DFT results

Nb3Ru6In2Ga (space group Immm)
functional: optPBE-vdW
formation energy from the elements: -0.31 eV per atom

Sc₂Ga₃N₅ (space group Imm2)
functional: PET-OMat-S (machine-learned potential)
formation energy from the elements: -0.93 eV per atom

SrPdGa₃ (space group I4mm)
functional: GGA-PBEsol
formation energy from the elements: -0.61 eV per atom

Mg2Cd2ZnS5 (space group I-4m2)
functional: PET-MAD-S 1.6 (machine-learned potential)
formation energy from the elements: -1.20 eV per atom

WRu₂VC₄ (space group Pmm2)
functional: r2SCAN meta-GGA
formation energy from the elements: 0.01 eV per atom

Y₃BiO₄Se₂ (space group Amm2)
functional: r2SCAN meta-GGA
formation energy from the elements: -2.80 eV per atom

Ir₅Pt (space group P4/mmm)
functional: HSE06 hybrid DFT
remark: doubtful: it includes the strain energy of another functional's geometry
formation energy from the elements: 0.04 eV per atom

Ti2Co3Al (space group P4/mmm)
functional: MS-PBEl
formation energy from the elements: -0.59 eV per atom

Y₃InN (space group Pm3̄m)
functional: HSE06 hybrid DFT
remark: doubtful: it includes the strain energy of another functional's geometry
formation energy from the elements: -1.16 eV per atom

PdCuIn4 (space group P4/mmm)
functional: GGA-PBEsol
formation energy from the elements: -0.23 eV per atom

chalcopyrite CdGeAs2 (space group I-42d)
functional: r2SCAN meta-GGA
formation energy from the elements: -0.16 eV per atom
expt.: formation enthalpy = -64.8 kJ/mol, or -0.168 eV/atom

AgCuGa₂TeS₃ (space group Cm)
functional: PET-MAD-S 1.6+D3(BJ) (machine-learned potential)
formation energy from the elements: -0.58 eV per atom

Na2YSbTe4 (space group P2/m)
functional: DFT-LDA
remark: doubtful: it includes the strain energy of another functional's geometry
formation energy from the elements: -0.86 eV per atom

TiNb3C2 (space group P3m1)
functional: DFT-LDA
formation energy from the elements: -0.56 eV per atom

TiMoVCrC₂ (space group P4mm)
functional: HSE06 hybrid DFT
formation energy from the elements: -0.30 eV per atom

Ga9NAs8 (space group P31m)
functional: r2SCAN meta-GGA
formation energy from the elements: -0.39 eV per atom

ZnAgRhH₆ (space group F4̄3m)
functional: PET-OMAD-S (machine-learned potential)
formation energy from the elements: 0.02 eV per atom

MgScIrPt (space group P4mm)
functional: GGA-PBEsol
formation energy from the elements: -0.88 eV per atom

Ga2Al3S8 (space group C2/m)
functional: r2SCAN meta-GGA
formation energy from the elements: -0.97 eV per atom

In₄Al₃As₂P₅ (space group R3m)
functional: PET-OMat-S (machine-learned potential)
formation energy from the elements: -0.35 eV per atom

RuNiAg₂ (space group Fm3̄m)
functional: DFT-LDA
remark: doubtful: it includes the strain energy of another functional's geometry
formation energy from the elements: 0.67 eV per atom

MgCdZn₂Se₃S (space group Cm)
functional: WC
remark: doubtful: it includes the strain energy of another functional's geometry
formation energy from the elements: -0.80 eV per atom

Ti₂SnS₅Te (space group P1)
functional: SOGGA
remark: doubtful: it includes the strain energy of another functional's geometry
formation energy from the elements: -0.87 eV per atom

Ca3NF3 (space group P21/m)
functional: r2SCAN+D3(BJ)-ATM
formation energy from the elements: -3.13 eV per atom

BaLaZn₂Ga₂ (space group P3̄m1)
functional: rMS-RPBEl
formation energy from the elements: -0.48 eV per atom

Hf₂Zr₂SeS₄Te₃ (space group Pm)
functional: HSE06+D3(BJ)
formation energy from the elements: -1.49 eV per atom

AuSn (space group I4/mmm)
functional: optB88-vdW
formation energy from the elements: -0.16 eV per atom
expt.: AuSn (P63/mmc): formation enthalpy = -30.5 kJ/mol (at 273 K, by metal solution calorimetry)

Cu₂InBTe₃Se (space group P1)
functional: HSE06 hybrid DFT
formation energy from the elements: -0.21 eV per atom

NbW (space group Cmmm)
functional: RPA@r2SCAN
formation energy from the elements: -0.03 eV per atom

Al₂Si (space group P4/nmm)
functional: LAK
formation energy from the elements: 0.27 eV per atom

HgPSeS₂ (space group C2/m)
functional: r2SCAN+D4
remark: doubtful: it includes the strain energy of another functional's geometry
formation energy from the elements: -0.27 eV per atom

Zr₂RuZn (space group P4/mmm)
functional: AM05
formation energy from the elements: -0.43 eV per atom